Simulation summary

[HSE] CaSc2F8 (I-42m, No. 121): calculated band-gap energy = 9.0 eV
[derived from the RPA on formation and cohesion (on r2SCAN's orbitals)] behierite (tantalum orthoborate): RPA formation energy per O atom = -4.35 eV
[r²SCAN] YFe3 (R-3m, No. 166): volume per atom = 16 A^3/atom
[r²SCAN] TiTaSi(012) surface (Fddd, No. 70): surface energy σ = 2.5 J/m2
[r²SCAN] CuMgInTe3 (Cm, No. 8): E_form = -0.6 eV/atom
[r²SCAN] TaFe (R-3m, No. 166): E_form = -0.1 eV/atom
[r2SCAN+rVV10] cubic CsSnCl3 (Pm-3m), (110) surface: surface energy σ = 0.1 J/m2
[HSE] Hg2ZnS3 (Cmc21, No. 36): calculated band-gap energy = 1.3 eV
[r²SCAN] Hf2CoIn (Fm-3m, No. 225): shear modulus G = 47 GPa, modulus of elasticity = 126 GPa
[HSE06+D3] Cd2ZnSe3 (Cmc21, No. 36): calculated minimum direct energy gap = 1.88 eV, calculated energy gap including spin-orbit interaction = 1.75 eV, ρ = 5.67 g/cm³, formation energy with respect to competing phases = 4 meV per atom [lab value: Cd2ZnSe3 (alloy, P63mc): band gap 1.99 eV (295 K, photoluminescence)]
[r²SCAN] Fe3NiP2(20-21) surface (P-62m, No. 189): surface energy σ = 1.7 J/m2
[r²SCAN] Th2B2C3(111) surface (C2/m, No. 12): workfunction = 2.9 eV
[r²SCAN] Sc2SnSe (R-3m, No. 166): E_form = -1.2 eV/atom
[HSE] LaN2 (C2/c): calculated band-gap energy = 0.0 eV
[r²SCAN] LaPd2ZnAl(112) surface (P4/nmm, No. 129): surface energy σ = 1.1 J/m2
[AFQMC on cohesion (against r2SCAN)] defect chalcopyrite zinc gallium telluride: cohesive energy correction ΔE_coh from AFQMC = 0.07 eV/atom
[r²SCAN] Mn6AlGe (C2/m, No. 12): E_form = -0.2 eV/atom
[r²SCAN] Fe3Pd4Cu (P4/mmm, No. 123): E_form = -0.1 eV/atom
[r²SCAN] Ti9C2N4 (P-3c1): ρ = 4.97 g/cm³, formation energy with respect to competing phases = 104 meV per atom, cohesive energy = 6.44 eV/atom, DOS at the Fermi level = 0.68 per eV per atom
[r²SCAN] Mg6Ni (P-1), (001) surface, no spin: surface energy σ = 0.8 J/m2
[r²SCAN] KSbO3 (R-3): net spin moment = 0.0 μ_B/atom
[the RPA on the spins' coupling (on r2SCAN+U's orbitals)] Tl2MnSnTe4 (I-42m, No. 121): RPA ferromagnetic stabilization energy = -8 meV per magnetic atom
[r2SCAN+rVV10] BaIn2P2 (P63/mmc, No. 194): net spin moment = 0.0 μ_B/atom
[GGA-PBEsol] Sm2Ir2Al (Immm, No. 71): f-electron excitation energy to the unoccupied bands in the Hubbard-I approximation = 5.0 eV